W2Fe3P in P63/mmc, hexagonal, (10-10) face, 8.2 Å thin film by DFT-r2SCAN => net magnetic moment μ 1.16 μB/atom
Sc3Ru2Pt, slab cut parallel to the (101) plane, ~12 Å slab cut parallel to {310} of the cubic parent structure, with Co occupying the outermost Ru sites by DFT-PBEsol => net magnetic moment μ 0.06 μB/atom
Tl2MnCl2Br4 in I4/mmm, tetragonal, (101) face, 11.4 Å thin film by HISS => net magnetic moment μ 0.33 μB/atom
PbFCl-type terbium oxychloride, (100) face, 5.8 Å thin film by N12-SX => net magnetic moment μ 2.00 μB/atom
Ta6Fe7 in R-3m, (10-11) surface, 4.1 Å film by DFT-PBEsol => net magnetic moment μ 0.59 μB/atom
CoNi3 in Imm2, orthorhombic, (100) face, 3.7 Å thin film by DFT-PBEsol => net magnetic moment μ 1.04 μB/atom
MnAu2Sn6 in Immm, orthorhombic, (001) face, 7.1 Å thin film by optB86b-vdW => net magnetic moment μ 0.26 μB/atom
CoNi2B in P1 by DFT-r2SCAN => net magnetic moment μ 0.55 μB/atom
Ba2NiF6 in P-3m1 by r²SCAN+rVV10 => net magnetic moment μ 0.22 μB/atom
BaOsFeO6 in P312, (11-20) surface, 10.2 Å film by DFT-r2SCAN => net magnetic moment μ 0.56 μB/atom
Ba2OsRhO6 in R-3, rhombohedral by DFT-r2SCAN => net magnetic moment μ 0.29 μB/atom
Y2Fe2CSn2 in C2/m, monoclinic, (010) face, 6.1 Å thin film by DFT-PBEsol => net magnetic moment μ 0.38 μB/atom
PuRu2Si2 in I4/mmm, tetragonal, (100) face, 8.2 Å thin film by DFT-r2SCAN => net magnetic moment μ 1.02 μB/atom
iron(III) tantalate (FeTaO4) in C2/m, monoclinic by LAK => net magnetic moment μ 0.83 μB/atom
europium dicarbide (EuC2) in I4/mmm, tetragonal, (100) face, 7.6 Å thin film by DFT-HSE06 => net magnetic moment μ 2.31 μB/atom
Fe2AlB2 in P4/mbm, tetragonal by DFT-HSE06 => net magnetic moment μ 0.60 μB/atom [expt.: FeAl0.5B (alloy, Cmmm): saturation moment per atom = 0.488 μB (5 K, SQUID saturation magnetization)]
Fe2Co2Al7 in C2/m, monoclinic, (010) face, 7.4 Å thin film by HSE03 => net magnetic moment μ 0.64 μB/atom
dirubidium tetrachlorochromate (Rb2CrCl4) in I4/mmm, tetragonal, (100) face, 7.4 Å thin film by DFT-HSE06 => net magnetic moment μ 0.57 μB/atom
Co3PtNi2 in P3m1, trigonal, (11-20) face, 5.1 Å thin film by HSEsol => net magnetic moment μ 1.41 μB/atom
Fe4Zn3, (001) film, about 10 Å thick ({100} on the underlying cubic axes), with Hg for the outermost Zn by DFT (LDA) => net magnetic moment μ 0.97 μB/atom
V4AgTe8 in F-43m, (001) surface, 16.3 Å film by DFT-PBEsol => net magnetic moment μ 0.47 μB/atom
MgIrCoAl in F-43m, cubic, (110) face, 16.8 Å thin film by DFT-r2SCAN (remark: doubtful) => net magnetic moment μ 0.16 μB/atom
UCoP2 in P4/nmm, tetragonal by SCAN+rVV10 => net magnetic moment μ 0.59 μB/atom
TaMn4Al3 in P4/mmm, tetragonal, (110) face, 6.3 Å thin film by HISS => net magnetic moment μ 1.78 μB/atom